Computed values

Q: What does DFT (r2SCAN) give for a neutral vacant O site (next to 2 Ru and 1 W) in orthorhombic WRuO4 (space group Cmmm, orthorhombic) (24-atom simulation cell)?
A: The DOS near EF (about ±0.4 eV) is 0.444 states/eV per atom.

Task: estimate the vdW-DF-cx result for Zr2IrCo (space group R-3m).
Answer: DOS near EF (about ±0.4 eV) 0.802 states/eV per atom and highest spin moment of any atom 1.097 μ_B

Q: What does DFT-PBEsol give for NbIr (space group Pnma)?
A: The formation energy per atom is -0.51 eV per atom.

Task: estimate the hybrid DFT (HSE06) result for a (11-20)-oriented surface of trigonal TlCdInBr6 (space group P312, trigonal) (7.0 Å slab).
Answer: theoretical Eg (direct) 4.041 eV

Q: What does DFT (r2SCAN) give for Sc2Rh5GaB2 (space group P4/mbm)?
A: The lattice parameter along the a axis is 9.258 Å and the c lattice constant is 3.059 Å.
Experimentally, it has a = 9.253, c = 3.05 Å (diffraction).

Task: estimate the hybrid DFT (HSE06) result for the (100) surface of Cu2ZnO3 (space group Pmmn) (3.9 Å film).
Answer: theoretical Eg (direct) 1.027 eV

Task: estimate the WC result for tetragonal MnCo3Ga4 (space group P4/mmm, tetragonal).
Answer: theoretical band-gap energy 0.00 eV

Q: What does HSE03 give for a (100)-oriented surface of tetragonal V8Cr (space group I4/mmm, tetragonal) (4.4 Å slab)?
A: The theoretical band-gap energy is 0.00 eV.

Q: What does DFT-PBEsol give for a neutral vacant Sr site in tetragonal SrGaSi (space group I4_1md, tetragonal) (30-atom host supercell, chemical potentials taken from the elemental phases)?
A: The formation energy is 3.14 eV.

Task: estimate the GAM result for monoclinic MnFe5Ni6 (space group C2/m, monoclinic) (remark: doubtful: it includes the strain energy of another functional's geometry).
Answer: formation energy per atom -0.02 eV per atom

Task: estimate the HSEsol result for a (100)-oriented surface of monoclinic RbO2F2 (space group C2/m, monoclinic) (6.7 Å slab) (remark: doubtful: it includes the strain energy of another functional's geometry).
Answer: surface energy σ -0.02 J/m^2

Q: What does DFT (r2SCAN) give for hexagonal ScIrGa (space group P-62m, hexagonal)?
A: The DOS near EF (about ±0.2 eV) is 0.619 states/eV per atom.

Q: What does rVV10 give for monoclinic TaMn2S6 (space group C2/m, monoclinic) (remark: doubtful: the k-mesh, or the interpolation on it, may be too coarse)?
A: The magnetic moment is 0.58 Bohr magnetons per atom.

Task: estimate the DFT (r2SCAN) result for monoclinic Sc5Bi2Sb2Te (space group C2/m, monoclinic).
Answer: average nearest-neighbor distance around Bi (CN = 6) 2.982 Å and average nearest-neighbor distance around Sb (CN = 6) 2.945 Å

Task: estimate the HSEsol result for a (11-20)-oriented surface of rhombohedral silver thioaluminate (AgAlS2) (space group R-3m, rhombohedral) (12.3 Å slab) (remark: doubtful: it includes the strain energy of another functional's geometry).
Answer: surface energy σ 0.55 J/m^2

Task: estimate the DFT (r2SCAN) result for Al substituting for Cr in BaCrS2 (space group P4/nmm) (1 in 8).
Answer: lattice parameter along the a axis 4.620 Å, c lattice constant 9.133 Å, mean dopant-site bond length (CN = 5) 2.352 Å and volume change per atom 0.388 %

Q: What does hybrid DFT (HSE06) give for neutral antisite Zn on the Te sublattice (next to 1 Be and 3 Zn) in trigonal BeZnTe2 (space group P3m1, trigonal) (36-atom simulation cell)?
A: The theoretical largest Eg near the Fermi energy is 0.761 eV and the theoretical gap between the highest occupied and lowest unoccupied levels is 0.646 eV.

Q: What does DFT (r2SCAN) give for Cd substituting for Ag (site 1 of 2) in Ba2Ag (space group P31m) (1 in 9)?
A: The lattice parameter along the a axis is 9.081 Å, the c lattice constant is 5.389 Å, the mean dopant-site bond length (CN = 9) is 3.662 Å and the volume change per atom is 0.962 %.

Q: What does hybrid DFT (HSE06) give for tetragonal Pd8Sn (space group I4/mmm, tetragonal)?
A: The theoretical band-gap energy is 0.00 eV.

Q: What does r2SCAN+SOC give for trigonal PtCu2Al2 (space group P3m1, trigonal)?
A: The DOS near EF (about ±0.4 eV) is 0.316 states/eV per atom.

Q: What does r2SCAN+rVV10 give for Ga substituting for Mn (site 4 of 4) in Mn (space group I-43m) (1 in 29) (remark: doubtful: it includes the strain energy of another functional's geometry)?
A: The substitution energy is 1.49 eV.

Task: estimate the DFT-PBEsol result for Zr at the Y position (next to 3 S, 1 Se and 2 Si) in monoclinic Y4SiSeS2 (space group P2/m, monoclinic) (on 1 of 16 sublattice sites).
Answer: substitution energy 1.00 eV

Task: estimate the DFT-PBEsol result for monoclinic Ca2Mg2Ag3Au5In4 (space group Cm, monoclinic).
Answer: DOS near EF (about ±0.4 eV) 0.334 states/eV per atom and mixing energy relative to CaMgAu4In2 and CaMgAg4In2 in the R-3m structure -19.45 meV atom⁻¹

Q: What does B1WC give for monoclinic ScAgTiSeS3 (space group C2/m, monoclinic) (remark: doubtful: it includes the strain energy of another functional's geometry)?
A: The mixing energy relative to ScAgTiS4 and ScAgTiSe4 in the Imma structure is 9.445 meV atom⁻¹.

Q: What does DFT-PBEsol give for tetragonal FeCo3Ga2 (space group P4/mmm, tetragonal)?
A: The atomic volume is 11.3 Å^3/atom.

Q: What does optB88-vdW give for a film, in (010) orientation, of Hf2ZrIn3 (~13 Å slab cut parallel to {110} of the tetragonal parent structure, with Ga occupying the outermost In sites)?
A: The electron work function is 3.88 eV.

Task: estimate the HSE12s result for orthorhombic W2SeTe3 (space group Pmc2_1, orthorhombic) (remark: doubtful).
Answer: directionally averaged hole effective mass (harmonic mean) 1.027 m_0

Q: What does WC give for a (110)-oriented surface of cubic Cs2MnCl6 (space group Fm-3m, cubic) (7.2 Å slab)?
A: The magnetic moment is 0.33 Bohr magnetons per atom.

Q: What does BLYP give for orthorhombic Pt4NiGa (space group Cmmm, orthorhombic)?
A: The DOS near EF (about ±0.2 eV) is 0.856 states/eV per atom, the spin polarization P close to the Fermi level is -23.09 % and the highest spin moment of any atom is 0.512 μ_B.

Task: estimate the r2SCAN-L result for trigonal InSnSb (space group P3m1, trigonal).
Answer: DOS near EF (about ±0.4 eV) 0.398 states/eV per atom

Task: estimate the r2SCAN+rVV10 result for Zn substituting for Sb (site 3 of 3) in ScGeSb3Te7 (space group P3m1) (1 in 9).
Answer: lattice parameter along the a axis 4.212 Å, c lattice constant 24.10 Å, mean dopant-site bond length (CN = 6) 3.153 Å and volume change per atom -1.089 %

Q: What does DFT (r2SCAN) give for a (100)-oriented surface of tetragonal CaRhIrSn2 (space group P4/nmm, tetragonal) (8.8 Å slab)?
A: The electron work function is 4.09 eV.